Simulation summary

ordered NiSe1.5S0.5 (space group No. 12), C2/m ordered phase, 29% dissimilar pairs by BEEF-vdW (remark: doubtful: it includes the strain energy of another functional's geometry) => energy per atom referenced to the C2/m-ordered phase with 42% unlike pairs -1.389 meV per atom
As5B2In3 (space group No. 44) by PET-OMAD-S (machine-learned potential) (remark: without LO-TO splitting) => maximum zone-center phonon frequency (no LO-TO splitting) 588 cm^-1
Ag3NO3Se (space group R3c), +1% uniaxial strain along [1-100] by r²SCAN => ΔE vs. the undeformed cell 0.094 meV per atom, uniaxial stress (+ tensile, − compressive) 0.271 GPa
CoNi2Sn (space group No. 123) by PET-OMat-S (machine-learned potential) => ΔHf -0.06 eV/atom
CrNb4 (space group No. 12) by MACE-MPA-0 (machine-learned potential) => bulk modulus B0 187 GPa
2H-YCuO2 (space group P63/mmc), -1.5% biaxial strain in the (0001) plane by r2SCANh => strong-absorption onset (α = 10 μm⁻¹) 3.925 eV, reflectance (589 nm) 13.36 %, refractive index at 589 nm 2.152, imaginary refractive index (589 nm) 0.000, refractive index at 193 nm 1.728, imaginary refractive index (193 nm) 0.435
Ga3Al3N4P2 (space group P3m1) by r²SCAN => unit cell dimension a 3.352 Å, cell length c 16.71 Å, mass density 4.166 g/cm3, ⟨dNN⟩ 2.006 Å, shortest Ga–neighbor distance in the first coordination shell 1.976 Å, maximum distance from Ga to its first-shell neighbors 2.209 Å
V2Co (space group I4/mcm) by SCAN => electronic DOS in a window of about ±0.2 eV centered on the Fermi energy 1.095 states/eV per atom
NiAs-type ScTe (space group P63/mmc), -2.4% uniaxial strain along [11-20], other dimensions held by LDA (remark: doubtful) => Fermi-surface average of vF 2.893 10⁵ m/s
Pd6ScTi (space group No. 123), +2% biaxial strain parallel to (001) by GGA-PBEsol (remark: doubtful) => electronic DOS in a window of about ±0.2 eV centered on the Fermi energy 0.464 states/eV per atom
C8H22N2O20 (space group No. 2), under 1.5 GPa pressure by HSE06+D3(BJ) (remark: doubtful: the cell's symmetry or starting geometry may have kept it from a lower structure) => computed Eg (direct) 4.804 eV, hole effective mass (harmonic mean over directions) 2.653 m_0; vs lab value: C8H22N2O20 (P-1) at ambient pressure: optical gap 4.01 eV
BeCo2Si (space group No. 123) by LDA => ΔHf -0.64 eV/atom
AlGaIn2S4 (space group No. 1) by GGA-PBEsol => computed energy band gap 0.33 eV
C6H14S5 (space group No. 5), under 3 GPa pressure by rVV10 => V/N 9.8 Å³ per atom
Zr3Nb3Ir2 (space group Pmm2) by HSE => electronic DOS in a window of about ±0.2 eV centered on the Fermi energy 0.617 states/eV per atom, G_VRH 57.71 GPa, VRH Young's modulus 157.3 GPa, Poisson's ratio νH in the Hill approximation 0.363, longitudinal acoustic velocity (polycrystalline average) 4.996 km/s, polycrystalline transverse sound velocity 2.318 km/s
C3H6NSb (space group No. 15), under 1 GPa pressure by DD-RSH-CAM => computed energy band gap 5.51 eV
Gd2BiO2 (space group I4/mmm), -2% biaxial strain in the (001) plane by HSE => computed energy band gap 0.00 eV
MnN3Sr3 (space group No. 176), -1% biaxial strain parallel to (0001) by PBEsol+DMFT => maximum PM-phase persistent d-shell moment 1.773 Bohr magnetons, max. instantaneous d moment 2.323 Bohr magnetons, quasiparticle mass renormalization 3.218
ClCrO, nanosheet, uniaxially strained in-plane by +1%, normal to a shortest lattice vector by LDA (VWN)+U => magnetization M 1.00 Bohr magnetons per atom
Hg2La3Sn4 (space group No. 12) by optB88-vdW => V/N 29.8 Å³ per atom
AgAl4Pt2Ru (space group No. 166) by MACE-MPA-0 (machine-learned potential) => ΔHf -0.70 eV/atom
Cu2MnTe4Zn (space group No. 111) by GGA-PBEsol (remark: not the ground state) => ΔHf -0.11 eV/atom
Kr (space group No. 225), under 8 GPa pressure by LDA => hole effective mass (harmonic mean over directions) 0.816 m_0
B6NbV (space group No. 8) by HSE => bulk modulus B0 279 GPa